DFT results

Task: estimate the rev-vdW-DF2 result for indium orthoniobate (P2/c, No. 13).
Answer: volume 12.2 Å³ per atom
In the lab, it shows a volume of 11.96 Å³/atom (diffraction).